ordered In0.125Ga0.125Al0.75 [Immm] | PBE+D3(BJ) (remark: doubtful: it includes the strain energy of another functional's geometry) | heat of formation 0.1 eV atom⁻¹
BaAg2As2 [I4/mmm] | DFT-PBE (remark: doubtful: it includes the strain energy of another functional's geometry) | heat of formation -0.5 eV atom⁻¹
Al6N3AsP2 [P31m] | DFT-PBEsol | heat of formation -0.6 eV atom⁻¹
TaSiC2 [P3m1] | SevenNet-0 (machine-learned potential) | heat of formation -0.2 eV atom⁻¹
orthorhombic WTe2 | MACE-MPA-0 (machine-learned potential) (remark: doubtful: it includes the strain energy of another functional's geometry) | heat of formation -0.1 eV atom⁻¹ [expt.: formation enthalpy -38 kJ/mol, or -0.131 eV/atom (single crystal, 298.15 K, fluorine combustion calorimetry)]
Cu2OSe [P-4m2] | rSCAN | heat of formation -0.4 eV atom⁻¹
Al3GaAs4 [P-43m] | MACE-MPA-0 (machine-learned potential) | heat of formation -0.5 eV atom⁻¹
alpha-Al2O3 | PBEsol+D3(BJ) (remark: doubtful: it includes the strain energy of another functional's geometry) | heat of formation -3.2 eV atom⁻¹ [expt.: formation enthalpy -1675.7 kJ/mol (α)]
LaNiBN [P4/nmm] | SevenNet-l3i5 (machine-learned potential) | heat of formation -1.0 eV atom⁻¹
Al2Cu [C2/m] | PET-MAD-S 1.6 (machine-learned potential) | heat of formation -0.1 eV atom⁻¹ [expt.: Al2Cu (I4/mcm): formation enthalpy -9.75 kcal/mol, or -0.141 eV/atom (298 K)]
AgCu [P3m1] | DFT-PBEsol | heat of formation 0.1 eV atom⁻¹
Bi5SbSe9, 2D form | DFT (LDA) (remark: doubtful: it includes the strain energy of another functional's geometry) | heat of formation -0.2 eV atom⁻¹
TaB [Cmcm] | WC (remark: doubtful: it includes the strain energy of another functional's geometry) | heat of formation -0.8 eV atom⁻¹
Zn3SnTe4 [Pm-3m] | PET-MAD-S 1.6 (machine-learned potential) | heat of formation -0.2 eV atom⁻¹
CuSe2 [Pnnm] | DFT-PBE | heat of formation -0.1 eV atom⁻¹ [expt.: formation enthalpy -0.1358 eV/atom (powder, 298.15 K, EMF)]
SnPtS4 [P2/m], 2D form, thickness 1 layer | DFT (LDA) (remark: doubtful: it includes the strain energy of another functional's geometry) | heat of formation -0.5 eV atom⁻¹